Q: What does PBE0 give for ordered Sn0.6Si0.3Ge0.1 [R3m, No. 160] (at 1.5 GPa)?
A: The calculated band gap is 0.86 eV.

Q: What does HISS give for ordered In0.75Ga0.25Se [Cmcm, No. 63] (on the lattice of In3GaTe4)?
A: The calculated band gap is 1.63 eV.

As measured, FeSi (cubic B20, P213) has a band gap of 0.07 eV (single crystal, infrared reflectivity).
Task: estimate the HSE12s result for FeSi [Pm-3m].
Answer: calculated band gap 0.00 eV

Task: estimate the HSE result for tetragonal SiS2.
Answer: calculated band gap 4.22 eV

Q: What does B1WC give for Mg4Te7O [R3, No. 146]?
A: The calculated band gap is 1.20 eV.

Q: What does LDA give for HfGeO4 [I-4m2, No. 119]?
A: The calculated band gap is 2.92 eV.

Measurements on Bi2Ti4O11 (monoclinic, C2/c) find an optical gap of 3.24 eV (powder, UV-Vis diffuse reflectance).
Q: What does HSE give for Bi2Ti4O11 [C2/m, No. 12]?
A: The calculated band gap is 3.57 eV.

Q: What does HSE give for MnFe2Al3 [Cmmm, No. 65]?
A: The calculated band gap is 0.00 eV.

In experiments on unstrained Sr2SnO4 (Cmce), the optical gap is 4.6 eV (roughly, at an unstated temperature, by optical absorption).
Q: What does DD-RSH-CAM give for Sr2SnO4 [Cmce, No. 64] (-3% biaxial strain in the (100) plane, other dimensions held)?
A: The calculated band gap is 6.91 eV.

When KZn2BO3Cl2 (R32) is measured, the optical gap is 6.42 eV (UV absorption edge).
Q: What does N12 give for KZn2BO3Cl2 [R32, No. 155]?
A: The calculated band gap is 4.31 eV.

Q: What does GGA-PBEsol give for CsKPdCl4 [Pmmm, No. 47] (+3% biaxial strain in the (001) plane)?
A: The calculated band gap is 1.68 eV.

Q: What does LDA give for InScO2 [R-3m, No. 166]?
A: The calculated band gap is 0.00 eV.

Task: estimate the HISS result for ordered Hg0.4Cd0.6S0.8Se0.2 [R3m, No. 160].
Answer: calculated band gap 1.14 eV

Task: estimate the HISS result for LaYV2O8 [I-4].
Answer: calculated band gap 5.13 eV

Task: estimate the HSE result for Sc2GaAl2N5 [I-4m2].
Answer: calculated band gap 3.65 eV

Q: What does HISS give for MgCuInTeS2 [Cm, No. 8]?
A: The calculated band gap is 1.16 eV.

Q: What does r²SCAN give for Li2AuAs [P63/mmc, No. 194]?
A: The calculated band gap is 0.00 eV.

As measured, Cu2ZnI4 (I-42m) has a band gap of 3.1 eV (film, optical absorption).
Q: What does HSE give for Cu2ZnI4 [P-42m, No. 111]?
A: The calculated band gap is 2.76 eV.

As measured, unstrained HgSe (F-43m) has a band gap of 0.0 eV (zero-gap material).
Task: estimate the HSE result for HgSe [P3221, No. 154] (-0.75% uniaxial strain along [1-100]).
Answer: calculated band gap 2.08 eV

Task: estimate the HSE06+D3(BJ) result for ordered GaTe0.5S0.5 [R3m, No. 160] (at 1 GPa).
Answer: calculated band gap 1.16 eV

Task: estimate the GGA-PBEsol result for YCuAs [P-6m2].
Answer: calculated band gap 0.00 eV

Task: estimate the GGA-PBEsol result for Pd2Ag2Al [Fmmm, No. 69].
Answer: calculated band gap 0.00 eV

Task: estimate the HSE result for CuIn2AsSe2 [I-4m2] (+1.5% biaxial strain in the (001) plane).
Answer: calculated band gap 0.39 eV

Task: estimate the r2SCAN+SOC result for TaAu [Cmme, No. 67].
Answer: calculated band gap 0.00 eV

Task: estimate the HSE06+D3 result for SO2 [Pmc21, No. 26].
Answer: calculated band gap 6.17 eV

Q: What does vdW-DF-cx give for Ag5Sn [P-62m] (+1% biaxial strain in the (0001) plane)?
A: The calculated band gap is 0.00 eV.

As measured, Si0.5Ge0.5 (alloy, amorphous) has an optical gap of 1.45 eV (film, hydrogenated a-Si,Ge:H, about 50 at.% Ge, glow discharge, Tauc plot).
Task: estimate the HSE result for ordered Si0.5Ge0.5 [Imm2, No. 44].
Answer: calculated band gap 0.55 eV

In experiments on SrCuSeF (P4/nmm), the band gap is 2.8 eV (film, UV-vis-NIR optical transmission).
Q: What does GGA-PBEsol give for SrCuSeF [P4/nmm, No. 129] (+1% uniaxial strain along [110])?
A: The calculated band gap is 1.28 eV.

Task: estimate the HSE result for ordered TaW0.5Mo1.5 [P4/mmm, No. 123].
Answer: calculated band gap 0.00 eV

Task: estimate the HSE result for Y2GaAl [Fm-3m].
Answer: calculated band gap 0.00 eV

Q: What does HSE give for TaNbMoAl [P4mm, No. 99]?
A: The calculated band gap is 0.00 eV.

Experiment gives unstrained Ca2InSbO6 (P21/c) a band gap of 4.5 eV (powder, diffuse reflectance).
Task: estimate the HSE result for Ca2InSbO6 [C2/m, No. 12] (-0.8% biaxial strain in the (100) plane).
Answer: calculated band gap 3.91 eV